Calculated properties

## Cu3PS4 (Pmn21)
DFT-PBE results
unit-cell edge length a: 7.290 Å
unit-cell parameter b: 6.350 Å
c-axis lattice parameter: 6.086 Å
expt.: a = 7.289, b = 6.334, c = 6.083 Å (single crystal, 296 K, single-crystal XRD, on the paper's own axes)

## FeSb2O4 (P42/mbc)
LAK results
unit-cell edge length a: 8.789 Å
c-axis lattice parameter: 5.976 Å
expt.: a = 8.59, c = 5.91 Å (schafarzikite, single crystal)

## monoclinic Li₂O₆TeW (No. 14)
DFT-HSE06 results
unit-cell edge length a: 5.382 Å
unit-cell parameter b: 13.079 Å
c-axis lattice parameter: 8.512 Å
unit cell parameter beta: 124.86 °

## C15 HoPt₂
HSEsol results
unit-cell edge length a: 7.540 Å
expt.: a = 7.586 Å (diffraction)

## L21 GaNi₂V
vdW-DF3-opt2 results
unit-cell edge length a: 5.762 Å
expt.: a = 5.806 Å (diffraction)

## L12 ZrRh3 (Pm-3m)
BEEF-vdW results
unit-cell edge length a: 3.975 Å
expt.: a = 3.921 Å (Cu3Au type)

## L21 Pd₂SnZr
MS2 results
unit-cell edge length a: 6.579 Å
expt.: a = 6.561 Å (cubic MnCu2Al-type full Heusler, 300 K, powder XRD)

## cubic NdPt₂ (No. 227)
BEEF-vdW results
unit-cell edge length a: 7.852 Å
expt.: a = 7.694 Å (C15 Cu2Mg type)

## FeB-type SiTi
DFT-r2SCAN results
unit-cell edge length a: 6.520 Å
c-axis lattice parameter: 4.997 Å
expt.: a = 6.55, b = 3.64, c = 4.99 Å (published cell of synthetic SiTi, on the paper's own axes)

## monoclinic HfO₂ (No. 14)
r²SCAN+D4 results
unit-cell edge length a: 5.102 Å
unit-cell parameter b: 5.178 Å
c-axis lattice parameter: 5.279 Å
unit cell parameter beta: 99.40 °
expt.: a = 5.117, b = 5.175, c = 5.291 Å (on the paper's own axes)

## D022 Ni₃V
BLYP results
unit-cell edge length a: 3.579 Å
c-axis lattice parameter: 7.318 Å
expt.: a = 3.55 Å (TiAl3 type (DO22))

## trigonal P₂Pd₃S₈ (No. 164)
PBE0 results
unit-cell edge length a: 7.182 Å
c-axis lattice parameter: 7.468 Å
expt.: a = 6.836, c = 7.239 Å (trigonal, single crystal)

## orthorhombic Se₄Sn₂Sr (No. 43)
r²SCAN+D4 results
remark: it relaxed far from the starting structure
unit-cell edge length a: 21.213 Å
unit-cell parameter b: 21.120 Å
c-axis lattice parameter: 15.268 Å
expt.: a = 21.892, b = 21.893, c = 13.547 Å (293 K, diffraction, on the paper's own axes)

## tetragonal AgTi₂ (No. 139)
DFT (LDA) results
unit-cell edge length a: 2.847 Å
c-axis lattice parameter: 11.850 Å
expt.: a = 2.95 Å (MoSi2 type (C11b))

## rock salt EuO
HSE06+D3 results
unit-cell edge length a: 5.050 Å
expt.: a = 5.143 Å (fcc, 298 K)

## monoclinic Cl₂NbS₂ (No. 12)
MS2 results
unit-cell edge length a: 6.313 Å
unit-cell parameter b: 11.117 Å
c-axis lattice parameter: 7.292 Å
unit cell parameter beta: 110.51 °
expt.: a = 6.278, b = 11.091, c = 6.693 Å (crystal structure determination, on the paper's own axes)

## hexagonal AsCs₃ (No. 185)
PBE0 results
unit-cell edge length a: 10.941 Å
c-axis lattice parameter: 11.283 Å
expt.: a = 10.783, c = 11.147 Å (293 K, diffraction)

## monoclinic CdGe₂Na₂S₆ (No. 9)
rVV10 results
unit-cell edge length a: 7.256 Å
unit-cell parameter b: 12.761 Å
c-axis lattice parameter: 11.716 Å
unit cell parameter beta: 98.23 °

## L12 Cu₃Pd (No. 221)
DFT-r2SCAN results
unit-cell edge length a: 3.671 Å
expt.: a = 3.662 Å (α', ordered Cu3Au type)

## AgPd(IO3)3 (P-1)
DFT-PBEsol results
remark: it relaxed far from the starting structure
unit-cell edge length a: 7.109 Å
unit-cell parameter b: 8.814 Å
c-axis lattice parameter: 7.746 Å
unit cell parameter beta: 85.52 °
unit cell angle ∠(a, b): 91.64 °

## orthorhombic GdPt (No. 62)
rev-vdW-DF2 results
unit-cell edge length a: 7.123 Å
unit-cell parameter b: 4.496 Å
c-axis lattice parameter: 5.608 Å
expt.: a = 7.088, b = 4.499, c = 5.591 Å (polycrystal, diffraction, on the paper's own axes)

## rock salt BrNa
DFT-PBE results
unit-cell edge length a: 6.035 Å
expt.: a = 5.97 Å (rock-salt, 298 K)

## monoclinic AsCs₃Nb₂Se₁₁ (No. 9)
LAK results
unit-cell edge length a: 15.683 Å
unit-cell parameter b: 14.176 Å
c-axis lattice parameter: 10.448 Å
unit cell parameter beta: 98.55 °

## perovskite NdO₃Sc
revPBE+D3 results
unit-cell edge length a: 5.799 Å
unit-cell parameter b: 8.018 Å
c-axis lattice parameter: 5.573 Å
expt.: a = 5.777, b = 8.005, c = 5.577 Å (diffraction, on the paper's own axes)

## cubic NiSc (No. 221)
BLYP results
unit-cell edge length a: 3.201 Å
expt.: a = 3.171 Å (CsCl type)

## zinc blende BP
vdW-DF-cx results
unit-cell edge length a: 4.539 Å
expt.: a = 4.538 Å (sphalerite, 298 K, low-temperature form)

## rhombohedral Br₃Cr
BLYP results
remark: it relaxed far from the starting structure
unit-cell edge length a: 6.604 Å
c-axis lattice parameter: 33.971 Å
expt.: a = 6.27, c = 18.269 Å (rhombohedral layered, 300 K, hexagonal setting, X-ray powder diffraction)

## tetragonal P₂S₈Zn₃ (No. 118)
HSEsol results
unit-cell edge length a: 7.772 Å
c-axis lattice parameter: 9.014 Å
expt.: a = 7.823, c = 9.053 Å (diffraction)

## monoclinic Bi₄CsTe₆ (No. 12)
DFT-r2SCAN results
unit-cell edge length a: 52.593 Å
unit-cell parameter b: 4.432 Å
c-axis lattice parameter: 14.715 Å
expt.: a = 51.92, b = 4.402, c = 14.512 Å (single crystal, 293 K, single-crystal X-ray diffraction, on the paper's own axes)

## åkermanite (Ca₂MgO₇Si₂)
vdW-DF3-opt2 results
unit-cell edge length a: 7.828 Å
c-axis lattice parameter: 4.987 Å
expt.: a = 7.843, c = 5.01 Å (akermanite (melilite type))

## rock-salt YSb (Fm-3m)
r²SCAN+D3 results
unit-cell edge length a: 6.174 Å
expt.: a = 6.163 Å (rock salt, powder XRD refinement)

## rhombohedral Co₃Lu (No. 166)
DFT-r2SCAN results
unit-cell edge length a: 4.969 Å
c-axis lattice parameter: 23.593 Å
expt.: a = 4.955, c = 24.101 Å (PuNi3 type, X-ray diffraction)